Calculated properties

When the iron titanium oxide FeTiO₃ [P1] is calculated with r2SCAN+U, the energy of formation is -2.55 eV/atom. In the lab, FeTiO3 (R-3) shows a formation enthalpy of -1246.4 kJ/mol (298 K). When CrS [I4/m] is calculated with HSE06+D3, the volume is 18.4 Å³/atom. In the lab, CrS (P63/mmc) shows a volume of 14.81 Å³/atom (diffraction).